Pb4S2SeTe in Cm; GGA-PBE; a: 14.55 Å; unit-cell parameter b: 4.381 Å; lattice parameter c: 7.584 Å; interaxial angle β in the conventional cell: 99.86 degrees
SnBa₂ in Pnma, orthorhombic; GGA-PBE; a: 8.839 Å; unit-cell parameter b: 5.687 Å; lattice parameter c: 10.70 Å; density: 4.856 g/cm³; mean distance to the closest neighbouring atom: 3.543 Å; minimum interatomic distance: 3.503 Å
Ta2NbN3 in Amm2; GGA-PBEsol; a: 2.868 Å; unit-cell parameter b: 2.929 Å; lattice parameter c: 15.22 Å; density: 12.91 g/cm³; mean distance to the closest neighbouring atom: 2.211 Å; minimum interatomic distance: 2.201 Å
TaSbO5 in Pm, Sn substituting for Sb, 1 in 4; GGA-PBE; a: 3.906 Å; unit-cell parameter b: 3.891 Å; lattice parameter c: 6.874 Å; average distance from the dopant site to its 6 nearest neighbors: 2.063 Å; relative variation of the volume per atom: 1.383 %
β-GaN, N-site C, 1 in 16; GGA-PBEsol; a: 4.507 Å; average distance from the dopant site to its 4 nearest neighbors: 1.950 Å; relative variation of the volume per atom: 0.722 %
Cu2InGaTe4 in I-4; GGA-PBEsol; a: 6.077 Å; lattice parameter c: 12.18 Å
Al₁₁W₂Ti₃ in P4mm, tetragonal; GGA-PBEsol; a: 3.842 Å; lattice parameter c: 16.47 Å
D023 Al₃Hf in I4/mmm, tetragonal; r²SCAN; a: 3.973 Å; lattice parameter c: 17.06 Å [lab value: a = 3.89 Å (TiAl3 type (DO22), high-temperature form)]
FeSi-type RuSi in P213; GGA-PBE; a: 4.733 Å [lab value: a = 4.703 Å (FeSi type)]
GeP in C2/m, monoclinic; PBE+D3(BJ); a: 14.41 Å; unit-cell parameter b: 3.689 Å; lattice parameter c: 8.976 Å; density: 4.361 g/cm³; mean distance to the closest neighbouring atom: 2.367 Å; interaxial angle β in the conventional cell: 97.29 degrees [lab value: a = 15.195, b = 3.634, c = 9.194 Å (single crystal, single-crystal X-ray diffraction, on the paper's own axes); GeP (tetragonal high-pressure phase (distorted NaCl), quenched, I4mm): density = 4.9 g/cm³ (X-ray density)]
In₂NP in Pmc2₁, orthorhombic; GGA-PBEsol; a: 3.829 Å; unit-cell parameter b: 6.646 Å; lattice parameter c: 6.265 Å; density: 5.719 g/cm³; mean distance to the closest neighbouring atom: 2.266 Å; minimum interatomic distance: 2.173 Å
cubic MoBaO₃, O-site N, 8.33% N; r²SCAN; a: 4.042 Å; average distance from the dopant site to its 2 nearest neighbors: 1.895 Å; relative variation of the volume per atom: 0.031 %
MgSnP2 in P3m1, O substituting for P (next to 1 Mg and 3 Sn), 1 in 18; GGA-PBE; a: 4.155 Å; lattice parameter c: 6.701 Å; average distance from the dopant site to its 4 nearest neighbors: 2.359 Å; relative variation of the volume per atom: -2.562 %
Ba₂Ge in Pnma, orthorhombic, Ba-site Sr (4-fold site), 6.25% Sr; r²SCAN; a: 8.487 Å; unit-cell parameter b: 5.416 Å; lattice parameter c: 10.08 Å; average distance from the dopant site to its 4 nearest neighbors: 3.286 Å; relative variation of the volume per atom: -0.822 %
HfCo₂Si₂ in I4/mmm, tetragonal, Co-site Ni, 1 in 10; GGA-PBEsol; a: 3.687 Å; lattice parameter c: 9.550 Å; average distance from the dopant site to its 4 nearest neighbors: 2.236 Å; relative variation of the volume per atom: 0.179 %
Mo₄Se₅S₃ in P1, triclinic; r2SCAN+D3(BJ); a: 3.251 Å; unit-cell parameter b: 5.623 Å; lattice parameter c: 13.19 Å